Calculated properties

| Crystal | Symmetry | Case | Theory | Remark | Result | experiment |
|---|---|---|---|---|---|---|
| Li2BeSi | No. 44 | - | DFT-PBEsol | - | Voigt–Reuss–Hill shear modulus 63.33 GPa; Young's modulus (Voigt–Reuss–Hill average) 144.0 GPa; Poisson's ratio (Hill) 0.137; polycrystalline longitudinal sound velocity 9.156 km/s; polycrystalline transverse sound velocity 5.937 km/s; Debye temperature from elastic constants 852.2 K | - |
| Ca2RuNiGe2 | No. 115 | ruthenium-site iridium, 1/4 substitution | DFT-PBEsol | - | average DOS within approximately ±0.4 eV of the Fermi level 0.618 states/eV per atom | - |
| MgLa3Bi5 | No. 193 | bismuth-site germanium (8-fold site), 1/20 substitution | SevenNet-0 (machine-learned potential) | - | substitution energy E_sub 0.44 eV | - |
| Ir3Ni5Si8 | Cm | neutral Ni vacancy (next to 2 Ir, 2 Ni and 6 Si), 32-atom cell | r²SCAN+rVV10 | - | average DOS within approximately ±0.4 eV of the Fermi level 0.235 states/eV per atom | - |
| Ag3Zn3In | No. 176 | - | rev-vdW-DF2 | doubtful: it includes the strain energy of another functional's geometry | formation energy from the elements -0.02 eV/atom | - |
| Zr5In3 | No. 193 | neutral indium-on-zirconium antisite (8-fold site), supercell of 32 atoms | DFT-r2SCAN | - | average DOS within approximately ±0.4 eV of the Fermi level 0.904 states/eV per atom | - |
| LaPd4Se2 | P42/mnm | Ba substituting for La, 1 in 4 | r²SCAN+rVV10 | - | average DOS within approximately ±0.4 eV of the Fermi level 0.490 states/eV per atom | - |
| 3R-LaCuO2 | - | copper-site germanium, 1/8 substitution | DFT-r2SCAN | - | substitution energy E_sub 0.61 eV | - |
| Hf4SiC2 | No. 11 | carbon-site boron, 1/8 substitution | r²SCAN+SOC | - | average DOS within approximately ±0.4 eV of the Fermi level 0.389 states/eV per atom | - |
| hexagonal LiO | - | - | DFT-HSE06 | - | lattice constant a 3.117 angstrom; unit cell dimension c 7.610 angstrom | a = 3.142, c = 7.65 Å (experimental geometry quoted from Föppl) |
| YPt2Ge2 | No. 129 | - | r²SCAN+SOC | doubtful: it includes the strain energy of another functional's geometry | formation energy from the elements -0.92 eV/atom | - |
| BaMgGa3 (100) surface | No. 119 | 9.0 Å thick film | PET-OMAD-S (machine-learned potential) | - | surface energy γ 0.69 J/m^2 | - |